Compound  Symmetry  System  Method  Remark  Result  observed
K2Na2Hg3MoS8  P2  -  r²SCAN+rVV10  -  computed band gap 1.1 eV  -
LuAl(BO3)2  R-3  -  DFT (r2SCAN)  -  ρ_calc 5.58 g/cm³; energy above the convex hull of competing phases 8 meV/atom; E_coh 6.85 eV per atom  -
Th2CuAu3  P6/mmm  -  DFT (PBEsol)  -  formation enthalpy -0.6 eV per atom  -
Mn7Ge2Si  I4/mmm  -  DFT (r2SCAN)  -  ρ_calc 6.84 g/cm³; energy above the convex hull of competing phases 2 meV/atom; E_coh 3.72 eV per atom; density of states at the Fermi level 0.38 per eV per atom  -
LaAc2GaN3  P21  -  DFT (r2SCAN)  -  formation enthalpy -1.2 eV per atom  -
Er2ScAs3  Immm  -  r²SCAN+rVV10  4f moments left out  total magnetic moment per atom 0.0 μB per atom  -
MgZn4O5  I-4  -  DFT (r2SCAN)  -  ρ_calc 5.15 g/cm³; energy above the convex hull of competing phases 31 meV/atom; E_coh 4.05 eV per atom  -
Ag7BeCdIn23As16Se16  P1  -  HSEsol  -  total magnetic moment per atom 0.0 μB per atom  -
Cu3MoAsSe3  Pma2  -  DFT (r2SCAN)  -  formation enthalpy -0.3 eV per atom  -
Gd2MgBe2Si2O10  P21/c  -  r²SCAN+U, at the ground state's structure  -  estimated energy separation from the Ce³⁺ 5d state to the conduction band minimum 0.68 eV  -
Ba2RuN4  Pnma  -  r²SCAN+rVV10  -  formation enthalpy -0.6 eV per atom  -
CsZr6Se8  P-3  -  DFT (r2SCAN)  -  bulk modulus B0 68 GPa  -
GaSCl  P-3m1  -  optB86b-vdW  -  total magnetic moment per atom 0.0 μB per atom  -
2H-niobium disulfide  P63/mmc  -  r²SCAN+rVV10  -  shear modulus 33 GPa; E 81 GPa  -
Co21Ge2B6(110) slab  Fm-3m  -  DFT (r2SCAN)  -  specific surface energy 2.5 J/m²  -
Cs6Li5AlAs2Te2Se2  Pccm  -  r²SCAN+rVV10  -  formation enthalpy -1.1 eV per atom  -
Hf4Tl2C3  C2/m  -  DFT (r2SCAN)  -  volume per atom 16 A^3/atom  -
Rb3Ca2Cl7  I4/mmm  -  r²SCAN+rVV10  -  formation enthalpy -2.6 eV per atom  -
Sr24As28Te27  Pm  -  hybrid DFT (HSE06)  -  computed minimum direct band gap 0.94 eV  -
Gd7Cu16TaO32  P1  -  r²SCAN+U  -  formation enthalpy -1.8 eV per atom  -
As2S7  Imm2  -  r²SCAN+rVV10  -  volume per atom 26 A^3/atom  -
m-Ni4B3(11-1) slab  -  NM calculation  DFT (r2SCAN)  -  work function 4.8 eV  -
RbNi12Cu3Zn7Te2  P4/mmm  -  DFT (r2SCAN)  -  mean surface energy of the equilibrium morphology 0.65 J/m²; area fraction of the dominant facet family in the Wulff shape 69 %; Wulff shape flatness 4.18; elongation of the crystal's equilibrium form 1; nanoparticle formation energy (size 5 nm) -0.119 eV per atom  -
Zr3Al2N2  R-3m  -  DFT (r2SCAN)  -  total magnetic moment per atom 0.0 μB per atom  -
RbCuZrS3  Pnma  -  hybrid DFT (HSE06)  -  computed minimum direct band gap 1.37 eV; computed band gap with SOC 1.37 eV  RbCuZrS3 (Cmcm): band gap = 1.44 eV (diffuse reflectance)
Sr4Ti3GeO12  P4/mnc  (111) surface  DFT (r2SCAN)  -  specific surface energy 1.3 J/m²  -
ScH2I  P21/c  -  QSGW with the vertex  -  Eg (QSGW with vertex corrections) 3.42 eV; minimum vertical gap Eg,dir at the vertex-corrected QSGW level 3.58 eV  -
NaAcCrTcO6  Cm  -  hybrid DFT (HSE06)  -  formation enthalpy -2.3 eV per atom  -
Sr10AgO2(PO4)6  P-3  -  DFT (r2SCAN)  -  bulk modulus B0 80 GPa  -
PtHg(201) slab  P4/mmm  -  DFT (r2SCAN)  -  specific surface energy 0.9 J/m²  -
AgMo3O10  P2/c  -  r²SCAN+U  -  volume per atom 14 A^3/atom  -
Co2NiSi6  Immm  -  DFT (r2SCAN)  -  total magnetic moment per atom 0.0 μB per atom  -